Formula & Space group & System & Method & Remark & Result & experiment \\
\hline
fergusonite yttrium tantalate & No. 15 & Ge_Ta, 1/4 substitution & DFT (LDA) & doubtful: it includes the strain energy of another functional's geometry & substitution energy 6.65 eV & - \\
Zr₆C₅ & No. 12 & - & DFT-PBEsol & - & volume 13.9 Å³/atom & - \\
CuMoTiZr & No. 216 & neutral Ti_Mo, 32-atom supercell, referenced to the pure elements & BEEF-vdW & - & formation energy 0.49 eV & - \\
ordered Ca₂Zn₀.₂₅Cd₀.₇₅Si & No. 221 & - & PET-OMat-S (machine-learned potential) & - & volume 25.1 Å³/atom & - \\
(0001)-oriented Rh₃Ta surface & No. 194 & t_film = 8.8 Å & HISS & - & density of states within about 0.2 eV of the Fermi level 0.913 states/eV per atom & - \\
Ga₃ZnLa & No. 107 & neutral Ga_Zn, supercell of 25 atoms & DFT (r2SCAN) & - & density of states within about 0.4 eV of the Fermi level 0.255 states/eV per atom & - \\
CdSbO₂F & No. 11 & 2D slab, 1 monolayer & r2SCAN+D4 & - & theoretical smallest direct gap 2.963 eV & - \\
Cu₄SrAs₂ & No. 136 & Zn_Cu, 1/16 substitution & DFT (r2SCAN) & - & density of states within about 0.4 eV of the Fermi level 0.237 states/eV per atom & - \\
(1 0 0)-oriented PdGdKO₃ surface & No. 12 & t_film = 12.5 Å & DFT-PBEsol & - & electron affinity 2.68 eV & - \\
Sn₃Pt₂ & No. 167 & - & DFT (r2SCAN) & - & formation energy -0.46 eV/atom & - \\
Ti3Nb2CN4 & I4mm & - & HISS & - & density of states within about 0.4 eV of the Fermi level 0.297 states/eV per atom & - \\
Cu₃Hg₃AgPt & No. 47 & - & SevenNet-0 (machine-learned potential) & - & bulk modulus 106 GPa & - \\
Zr₄ScSe₈ & No. 166 & neutral v_Se (4-fold site), 26-atom supercell, referenced to the pure elements & PET-OMAD-S (machine-learned potential) & - & formation energy 3.71 eV & - \\
ZnPdCoSc & No. 216 & neutral Sc_Zn, 32-atom supercell, referenced to the pure elements & hybrid DFT (HSE06) & doubtful: it includes the strain energy of another functional's geometry & formation energy 0.23 eV & - \\
MnHf₄ & No. 87 & neutral v_Hf, in the hafnium-rich limit, using a cell of 25 atoms & WC & doubtful: it includes the strain energy of another functional's geometry & formation energy 2.76 eV & - \\
ordered NaGaS₀.₅Se₁.₅ & No. 5 & neutral v_Ga, 48-atom supercell, referenced to the pure elements & DFT (r2SCAN) & doubtful: it includes the strain energy of another functional's geometry & formation energy 4.04 eV & - \\
AlB2-type titanium diboride & - & Ga_Ti, 1/8 substitution & MS1 & - & density of states within about 0.4 eV of the Fermi level 0.138 states/eV per atom & - \\
SnBr₂ (tin(II) bromide) & No. 176 & (101̄0) slab, t_film = 14.3 Å & HSE12s & - & theoretical smallest direct gap 3.264 eV & bulk SnBr2 (Pnma): band gap = 3.4 eV (powder, 300 K, diffuse reflectance) \\
L21 GaCo₂Cr & - & Fe_Cr, 1/8 substitution & PET-OMat-S (machine-learned potential) & - & substitution energy -0.26 eV & - \\
LiBaBi & P4/nmm & (100) surface, 14.9 Å film & DFT-PBEsol & - & surface energy 0.61 J/m2 & - \\
Mg2LaPt & Cmcm & In substituting for Mg, 1 in 12 & DFT (r2SCAN) & - & substitution energy -0.56 eV & - \\
(1 0 0)-oriented CuNi surface & No. 62 & t_film = 3.5 Å & hybrid DFT (HSE06) & doubtful & work function 4.55 eV & - \\
(1 1 0)-oriented Ni₅Fe surface & No. 123 & t_film = 3.5 Å & DFT-PBEsol & - & magnetic moment 1.06 μB/atom & - \\
Zn₇Se₂Te₅ & No. 8 & Cl_Te (site 5 of 5), 1/15 substitution & DFT (r2SCAN) & - & substitution energy 0.91 eV & - \\
rhombohedral BiAlO3 & R3c & - & hybrid DFT (HSE06) & - & theoretical widest gap near the Fermi level 4.156 eV; theoretical gap between filled and empty levels 4.156 eV & - \\
(1 0 0)-oriented Cu₁₃Ni₂ surface & No. 2 & t_film = 8.1 Å & vdW-DF2 & - & density of states within about 0.2 eV of the Fermi level 0.429 states/eV per atom & - \\
2H-ScCuO2 & P63/mmc & Ir substituting for Sc, 1 in 8 & DFT-PBEsol & - & substitution energy 8.12 eV & - \\
RhFeTi₄ & No. 123 & - & vdW-DF2 & - & density of states within about 0.2 eV of the Fermi level 0.818 states/eV per atom & - \\
Al₃Ir₂La & No. 63 & neutral Al_Ir, supercell of 24 atoms & hybrid DFT (HSE06) & - & density of states within about 0.4 eV of the Fermi level 0.355 states/eV per atom & - \\
(1 0 0)-oriented InMg₅ surface & No. 38 & t_film = 9.7 Å & hybrid DFT (HSE06) & - & theoretical band gap 0.00 eV & - \\
RbCuCl₃ (rubidium copper trichloride) & No. 139 & neutral v_Rb, 40-atom supercell, referenced to the pure elements & r2SCAN+D4 & - & formation energy 5.03 eV & - \\
Mg2PdAl & P63/mmc & (0001) surface, 12.9 Å film & DFT (r2SCAN) & doubtful & density of states within about 0.2 eV of the Fermi level 0.328 states/eV per atom & - \\